We ran HSE06 on Li2PbCl6 (P-31m) and found that its calculated energy band gap is 2.73 eV.
When wolframite-type ScNbO$_{4}$ is calculated with HSE06, the calculated energy band gap is 5.13 eV. As measured, it has an optical gap of 4.8 eV (from a fit with excitons, not a Tauc plot, at room temperature, by diffuse reflectance, on a powder).
When LiSi2BO6 (C2) is calculated with DD-r2SCANH, the calculated energy band gap is 10.35 eV.
We ran HSE06 on defect chalcopyrite HgGa$_{2}$S$_{4}$ (I$\bar{4}$, No. 82) and found that its calculated energy band gap is 2.66 eV. Experimentally, it has a band gap of 2.84 eV (single crystal, photoelectric measurements).
We ran evGW0 on Mg3O2(OH)2 (R-3m) and found that its calculated energy band gap is 8.04 eV.
When Y2AsO2 (Cmce) is calculated with r²SCAN, the calculated energy band gap is 0.91 eV.
When CsAgAu2S2 (C2/m) is calculated with HSE06, the calculated energy band gap is 2.32 eV.
We ran r²SCAN on tetragonal Zr$_{7}$Pd$_{13}$ (P4/mmm, No. 123) and found that its calculated energy band gap is 0.00 eV.
We ran HSE06 on orthorhombic Tl$_{2}$Zn$_{3}$Te$_{4}$ (C222, No. 21) and found that its calculated energy band gap is 0.87 eV.
We ran HSE06 on orthorhombic CsKS$_{3}$ (Cmc2$_{1}$, No. 36) and found that its calculated energy band gap is 2.51 eV.
When tetragonal Rb$_{2}$CaMgCl$_{6}$ (I4/m, No. 87) is calculated with HSE06, the calculated energy band gap is 6.71 eV.
When cubic Na$_{3}$TaTe$_{4}$ (P$\bar{4}$3m, No. 215) is calculated with HSE06, the calculated energy band gap is 2.66 eV.
We ran HSE06 on Li3Mg2SbTe2 (R3m) and found that its calculated energy band gap is 2.37 eV.
We ran HSE06 on Ag2IBr (Fd-3m) and found that its calculated energy band gap is 1.90 eV.
When monoclinic Pb$_{3}$Ta$_{2}$Nb$_{2}$O$_{13}$ (Cm, No. 8) is calculated with HSE06 with spin-orbit coupling, the calculated energy band gap is 3.93 eV.
We ran HSE06 on orthorhombic Tm$_{2}$TeS$_{2}$ (Immm, No. 71) (remark: 4f levels left out) and found that its calculated energy band gap is 2.44 eV.
We ran r2SCAN+rVV10 on hexagonal SrCu$_{2}$Si (P6$_{3}$/mmc, No. 194) and found that its calculated energy band gap is 0.00 eV.
We ran r2SCAN+rVV10 on Tl$_{2}$Pt$_{2}$O$_{7}$ pyrochlore and found that its calculated energy band gap is 1.09 eV.
We ran DD-r2SCANH with spin-orbit coupling on CuBe2O2F (Cmc21) and found that its calculated energy band gap is 3.94 eV.
When cubic ZrPtZn$_{2}$ (Fm$\bar{3}$m, No. 225) is calculated with r²SCAN, the calculated energy band gap is 0.00 eV.
When Au2Th2Ba (I4/mmm) is calculated with r²SCAN, the calculated energy band gap is 0.00 eV.
We ran optB86b-vdW on orthorhombic La$_{2}$PdO$_{2}$Se$_{2}$ (Immm, No. 71) and found that its calculated energy band gap is 0.58 eV.
We ran HSE06 on tetragonal Th$_{2}$ZnP$_{2}$O$_{2}$ (P$\bar{4}$m2, No. 115) and found that its calculated energy band gap is 0.65 eV.
When monoclinic Li$_{5}$AgO$_{3}$ (C2/m, No. 12) is calculated with DD-r2SCANH with spin-orbit coupling, the calculated energy band gap is 4.65 eV.